Computed values

* cinnabar (mercury sulfide) in P3<sub>2</sub>21, 1 GPa: HSE06+D3 lattice constant a 4.182 Å, lattice constant c 9.499 Å, density 8.057 g/cm³, mean distance to the nearest neighbour 2.376 Å, shortest distance from S to its first shell of neighbours 2.376 Å, longest distance from S to its first shell of neighbours 2.376 Å; vs observed: HgS (P3121) at ambient pressure: density 8.09 g/cm³ (vermilion); HgS (cinnabar, P3121) at ambient pressure: a = 4.146, c = 9.497 Å
* OsPt<sub>3</sub>Si<sub>4</sub>Y<sub>2</sub> in P-4m2, -1.2% (001) biaxial strain: r2SCAN meta-GGA lattice constant a 4.077 Å, lattice constant c 10.05 Å, density 10.59 g/cm³, mean distance to the nearest neighbour 2.558 Å, shortest distance from Si to its first shell of neighbours 2.413 Å, longest distance from Si to its first shell of neighbours 2.423 Å
* Cu<sub>3</sub>MoNi<sub>3</sub>Ru in Pmm2: r2SCAN meta-GGA lattice constant a 2.514 Å, lattice constant b 8.368 Å, lattice constant c 4.552 Å, density 9.774 g/cm³, mean distance to the nearest neighbour 2.490 Å
* ordered Co<sub>3</sub>Si<sub>0.5</sub>Ge<sub>1.5</sub> in Cm, [001] axis strained uniaxially by -1.2%: r2SCAN meta-GGA lattice constant a 11.66 Å, lattice constant b 3.839 Å, lattice constant c 6.549 Å, density 8.213 g/cm³, mean distance to the nearest neighbour 2.286 Å, shortest distance from Si to its first shell of neighbours 2.240 Å
* NiAl4 in I4/m, -2.4% biaxial strain in the (001) plane: r2SCAN meta-GGA lattice constant a 5.953 Å, lattice constant c 3.904 Å, density 4.000 g/cm³, mean distance to the nearest neighbour 2.617 Å, shortest distance from Al to its first shell of neighbours 2.617 Å, longest distance from Al to its first shell of neighbours 2.746 Å
* Al<sub>7</sub>P<sub>6</sub>Sb in Cm, [010] axis strained uniaxially by -0.75%: r2SCAN meta-GGA lattice constant a 13.06 Å, lattice constant b 3.909 Å, lattice constant c 11.85 Å, density 2.740 g/cm³, mean distance to the nearest neighbour 2.385 Å, shortest distance from P to its first shell of neighbours 2.354 Å
* Fe<sub>17</sub>La<sub>2</sub> in R-3m, -2% (0001) biaxial strain: GGA-PBEsol lattice constant a 8.189 Å, lattice constant c 12.45 Å, density 8.458 g/cm³, mean distance to the nearest neighbour 2.418 Å, shortest distance from Fe to its first shell of neighbours 2.325 Å, longest distance from Fe to its first shell of neighbours 2.646 Å
* AgF<sub>3</sub>Li<sub>2</sub> in P-3m1, 4.5 GPa: HSE06 hybrid DFT lattice constant a 2.891 Å, lattice constant c 7.971 Å, density 5.144 g/cm³, mean distance to the nearest neighbour 2.068 Å, shortest distance from F to its first shell of neighbours 1.989 Å, longest distance from F to its first shell of neighbours 2.011 Å
* FeGa<sub>2</sub> in Fddd: HSE06 hybrid DFT (remark: doubtful: two programs disagree under PBEsol) lattice constant a 4.609 Å
* indium monosulfide in Pnnm, [001] axis strained uniaxially by +0.5%: HSE06 hybrid DFT lattice constant a 4.876 Å, lattice constant b 10.55 Å, lattice constant c 3.974 Å, density 4.771 g/cm³, mean distance to the nearest neighbour 2.515 Å, shortest distance from In to its first shell of neighbours 2.515 Å; vs observed: InS (Pnnm): a = 4.443, b = 10.642, c = 3.94 Å (diffraction, on the paper's own axes); unstrained InS (Pnnm): density 5.18 g/cm³
* AgSc<sub>4</sub>Zr in P4/mmm, +2.4% (001) biaxial strain: r2SCAN meta-GGA lattice constant a 3.318 Å, lattice constant c 12.81 Å, density 4.462 g/cm³, mean distance to the nearest neighbour 3.074 Å, shortest distance from Zr to its first shell of neighbours 3.190 Å, longest distance from Zr to its first shell of neighbours 3.318 Å
* Cs<sub>2</sub>Pb<sub>2</sub>STe<sub>2</sub> in C2/m: r2SCAN meta-GGA lattice constant a 15.49 Å, lattice constant b 5.387 Å, lattice constant c 8.692 Å, density 5.149 g/cm³, mean distance to the nearest neighbour 3.075 Å, β of the conventional cell 120.7 °